Ni7Sn (P-6m2), -2.4% biaxial strain in the (0001) plane | PBEsol+DMFT | largest long-lived d-shell local moment in the paramagnetic state: 0.304 μB | maximum instantaneous local moment of a d shell: 1.040 μB | quasiparticle mass enhancement: 2.001
orthorhombic SrSnO3 (Imma), (100) in-plane biaxial strain of -2% | PBEsol | atomic volume: 12.9 A^3/atom; vs measured: unstrained SrSnO3 (Pnma): volume 13.07 Å³/atom (diffraction)